compound, symmetry, system, measured, functional, remark, result
Ba2TiPbO6, Amm2, +1.2% biaxial strain in the (100) plane, -, DFT-PBEsol, -, average electron effective mass 0.78 m₀
spinel Cr2ZnO4, -, -, "volume = 10.32 Å³/atom (298 K, diffraction)", DFT-r2SCAN, not the ground state, cell volume per atom 10.3 Å³ per atom
Mn6AlBSb, P-6, -, -, DFT (LDA), -, magnetization M 1.00 Bohr magnetons per atom
In2CS, "P3m1, No. 156", -, -, DFT-PBE, -, ΔE_f 0.23 eV/atom
B2 ZnY, "Pm-3m, No. 221", -, "C44 = 47.3 GPa (single crystal, single-crystal measurement), Debye temperature = 307 K (from the elastic constants, on a single crystal)", DFT-PBE, -, "second-order elastic constant C44 43.30 GPa; Poisson's ratio (Voigt–Reuss–Hill average) 0.268; speed of sound (longitudinal, polycrystalline) 4.325 km/s; v_t (polycrystal) 2.436 km/s; Debye temperature from elastic wave velocities 283.9 K"
Cu5FBr4, I4/mmm, -, -, GFN1-xTB (tight binding), -, cell volume per atom 19.6 Å³ per atom
Co2NiS4, "Fd-3m, No. 227", -2.4% (110) biaxial strain, -, DFT-PBE, -, DOS near E_F (about ±0.4 eV) 0.505 states/eV per atom
InGaPAs, P3m1, "-3% uniaxial strain along [0001], other dimensions held", -, DFT-PBE, -, calculated smallest direct gap 0.292 eV